Computed values

tetragonal BiOI [P4/nmm], +0.8% biaxial strain parallel to (001) by PBE+D3(BJ) -> mean atomic volume 24.5 Å³/atom; vs experiment: unstrained BiOI (P4/nmm): volume 24.16 Å³/atom (diffraction)
Ta3GeSn2 [P3m1] by PET-OMat-S (machine-learned potential) -> formation energy from the elements 0.41 eV/atom
orthorhombic RbPbI$_{2}$Br [Pmmm], at a pressure of 2 GPa by SCAN -> directionally averaged hole effective mass (harmonic mean) 0.279 m_0
rhombohedral intermetallic Mn$_{2}$Pt$_{2}$GaBi [R3m], spin-unpolarized by PBE -> mean atomic volume 18.7 Å³/atom
cubic TiSiO$_{4}$ [F$\bar{4}$3m], at a pressure of 3 GPa by GW (G0W0 from PBE) -> calculated energy band gap 7.20 eV
VReS3Te [P3m1, #156] by PBE+D3(BJ) -> D$_{calc}$ 6.800 g/cm³, average nearest-neighbour interatomic distance 2.419 angstrom, unit-cell edge length a 3.289 angstrom, cell parameter along the c axis 12.02 angstrom, average nearest-neighbor distance at the 6-coordinate V site 2.502 angstrom
cubic cadmium vanadium oxide CdVO$_{3}$ [Pm$\bar{3}$m], at a pressure of 12 GPa by PBE -> mean atomic volume 10.5 Å³/atom; vs experiment: CdVO3 (Pnma) at ambient pressure: volume 13.39 Å³/atom (diffraction)
RuNi3CuAl5 [P4mm], +3.6% shear strain between [100] and [001] by rev-vdW-DF2 -> DOS within ~0.2 eV of E$_{F}$ 0.327 states/eV per atom, strain energy per atom 5.030 meV atom⁻¹, shear stress τ 3.653 GPa
rock-salt SnS [Fm-3m] by WC -> mean atomic volume 23.8 Å³/atom; vs experiment: volume 24.39 Å³/atom (diffraction)
rhombohedral niobium sulfide NbS$_{2}$ [R3m], at a pressure of 8 GPa by GFN1-xTB (tight binding) -> mean atomic volume 14.4 Å³/atom
hexagonal magnesium zinc oxide MgZn$_{2}$O$_{3}$ [P6$_{3}$mc], uniaxial strain ε = +2.4% along [1$\bar{1}$00] by PBEsol -> strain energy per atom 2.494 meV atom⁻¹, uniaxial tensile stress (negative in compression) 2.947 GPa
rhombohedral lead mercury telluride PbHgTe$_{2}$ [R3m] by PBE+D3 -> formation energy from the elements -0.10 eV/atom
monoclinic indium gallium scandium nitride In$_{2}$GaSc$_{3}$N$_{6}$ [Cm] by AM05 -> calculated energy band gap 1.68 eV
tetragonal sodium iron arsenide NaFeAs [P4/nmm], uniaxial strain ε = -2% along [001] by PET-OMat-S (machine-learned potential) -> mean atomic volume 17.9 Å³/atom
CdGeCl$_{6}$, 2D slab by PBE+D3 -> calculated energy band gap 2.54 eV
rhombohedral BaTiO$_{3}$ by PET-OMAD-S (machine-learned potential) -> G$_{H}$ 53.05 GPa, VRH-averaged elastic modulus E 137.9 GPa, c$_{11}$ 252.6 GPa, c$_{12}$ 72.70 GPa, c$_{13}$ 37.14 GPa, c$_{33}$ 235.7 GPa; vs experiment: BaTiO3 (P4mm): shear modulus 38 GPa (ceramic, 298 K, about 99% dense, ultrasonic), Young's modulus 110 GPa (ceramic, poled)
BaCaMg4P4 [P2/m], +3% biaxial strain in the (100) plane by r2SCAN (remark: doubtful) -> strain energy per atom 15.99 meV atom⁻¹
orthorhombic cesium potassium manganese oxide Cs$_{2}$KMn$_{2}$O$_{4}$ [Cmcm] by r2SCAN -> magnetic moment 0.78 μB per atom
cubic intermetallic WTaFe$_{2}$ [Fm$\bar{3}$m] by EAM (force field) (remark: without LO-TO splitting) -> highest phonon wavenumber at q = 0 (without LO–TO splitting) 242 cm⁻¹
rhombohedral ScLaBiFeO$_{6}$ [R3], uniaxial strain ε = +1.5% along [0001] by r2SCAN (remark: not the ground state) -> calculated energy band gap 1.88 eV
Sc5Ga2N7 [R-3m] by PET-OMat-S (machine-learned potential) -> G$_{H}$ 126.0 GPa, VRH-averaged elastic modulus E 311.1 GPa, c$_{11}$ 389.6 GPa, c$_{12}$ 113.6 GPa, c$_{13}$ 85.31 GPa, c$_{33}$ 411.2 GPa
NbW3S8 [Imm2], -2% biaxial strain in the (010) plane by GFN1-xTB (tight binding) -> calculated energy band gap 0.00 eV
orthorhombic barium lead titanium oxide BaPbTi$_{2}$O$_{6}$ [Pmm2], +1.6% biaxial strain parallel to (010) by r2SCAN+rVV10 -> calculated energy band gap 2.40 eV
rhombohedral zirconium titanium nitride ZrTiN$_{2}$ [R$\bar{3}$m] by PBE -> formation energy from the elements -1.77 eV/atom